Within RS-DDH, B2BaSe5Sr (space group P1, #1) is found to have a calculated smallest direct gap of 3.551 eV.

Within HSE06, orthorhombic GeSe (+1% [010] uniaxial strain) is found to have a calculated smallest direct gap of 1.488 eV. As measured, unstrained GeSe (orthorhombic layered, Pnma) has a smallest direct gap of 1.21 eV (300 K, photoreflectance).

CdHg3O4 (space group Pm) was studied in HSE06+D3(BJ), where its calculated smallest direct gap equals 2.237 eV.

Within GLLB-SC, 4H-SZn (space group P6_3mc, #186) is found to have a calculated smallest direct gap of 3.574 eV. Measurements on it find a band gap of 3.85 eV (4H).

Within r²SCAN, cubic perovskite CdCl3Cs (biaxial ε∥ = +1.5%, (001) plane) is found to have a calculated smallest direct gap of 2.873 eV. Experimentally, unstrained CdCl3Cs (P63/mmc) has an optical gap of 4.75 eV (optical absorption).

Within HSE06, GeSi5C6 (space group Pmm2) is found to have a calculated smallest direct gap of 2.214 eV.

AsB2N (space group I-42d, #122) was studied in WC, where its calculated smallest direct gap equals 1.978 eV.

Within PBE0, anti-K2NiF4-type Bi2Ca4O (sheared by +6.75% between the [001] and [110] axes) is found to have a calculated smallest direct gap of 2.376 eV.

Within Hartree-Fock, In2Al2NP3 (space group P3m1) is found to have a calculated smallest direct gap of 5.394 eV.

HfS6Se4Sn4 (space group P3m1, #156) (biaxial ε∥ = -1.5%, (0001) plane) was studied in r2SCAN+D3(BJ), where its calculated smallest direct gap equals 1.419 eV.

Within DD-PBE0, KNa2OPS3 (space group Cm, #8) (P = 1 GPa) is found to have a calculated smallest direct gap of 5.495 eV.

CFO3RbSr (space group P-6m2, #187) was studied in PBEsol, where its calculated smallest direct gap equals 4.247 eV.

Within DD-r2SCANH, wurtzite BeSe (space group P63mc) (+1.5% shear strain between [1-100] and [11-20]) is found to have a calculated smallest direct gap of 5.493 eV. In experiments on unstrained BeSe (zincblende, F-43m), the smallest direct gap is 5.5 eV (direct gap at zone centre).

Within PBEsol, ZnGa2SnN4 (space group I-4) is found to have a calculated smallest direct gap of 0.724 eV.

BaAu2O4 (space group I41/a) (-1.2% uniaxial strain along [001]) was studied in PBE0, where its calculated smallest direct gap equals 3.932 eV.

PtS2Se2Sn (space group P-3m1, #164) was studied in HISS, where its calculated smallest direct gap equals 2.195 eV.

AsAuBa2 (space group R-3m, #166) was studied in HSE06, where its calculated smallest direct gap equals 1.197 eV.

AlGa3P4 (space group Amm2, #38) (with the lattice vectors of Ga3AlAs4) was studied in DD-RSH-CAM, where its calculated smallest direct gap equals 1.972 eV.

Within optPBE-vdW, B2N5Sc3 (space group R3m, #160) is found to have a calculated smallest direct gap of 2.248 eV.

Al2As3Ga2N (space group Cm, #8) was studied in HSE06, where its calculated smallest direct gap equals 0.261 eV.

Within HSE06, CdMg2O6Zn3 (space group P3m1, #156) is found to have a calculated smallest direct gap of 3.000 eV.

Within HSE06, B2NP (space group P-4m2) (+1.2% biaxial strain in the (110) plane) is found to have a calculated smallest direct gap of 2.241 eV.

AlAuS2 (space group P6_3/mmc, #194) was studied in GW (G0W0 from LDA), where its calculated smallest direct gap equals 2.720 eV.

Within HSE06, Cl3PSr3 (space group Pm-3m, #221) (with the lattice vectors of Ca3PCl3) is found to have a calculated smallest direct gap of 1.924 eV.

Within HSE06, BaAgSeF (space group P4/nmm) (+3% uniaxial strain along [100], other dimensions held) is found to have a calculated smallest direct gap of 2.086 eV, a strain energy Es of 5.660 meV atom⁻¹ and a uniaxial normal stress (compression negative) of 2.594 GPa.

Within HSE06, AlF6Rh (space group R-3, #148) is found to have a calculated smallest direct gap of 4.376 eV.

Within HSE06, KLiPdCl6 (space group P312) (-2.4% biaxial strain in the (11-20) plane, other dimensions held) is found to have a calculated smallest direct gap of 2.734 eV.

YGaF6 (space group R-3) (on the lattice of InGaF6) was studied in HSE06, where its calculated smallest direct gap equals 9.572 eV.

Within B1WC, CMgO3 (space group P321, #150) (-2% [0001] uniaxial strain) is found to have a calculated smallest direct gap of 6.873 eV.

ilmenite-type NaNbO3 (space group R-3, #148) (biaxial ε∥ = -2%, (0001) plane) was studied in HSE06, where its calculated smallest direct gap equals 5.754 eV. As measured, unstrained NaNbO3 (Pbcm) has a smallest direct gap of 4.45 eV (295 K, spectroscopic ellipsometry).

Cl6Na2PbSr (space group R3, #146) was studied in DD-RSH-CAM+SOC, where its calculated smallest direct gap equals 6.353 eV.

Within optB86b-vdW, Al3InSb4 (space group Cm, #8) is found to have a calculated smallest direct gap of 0.875 eV.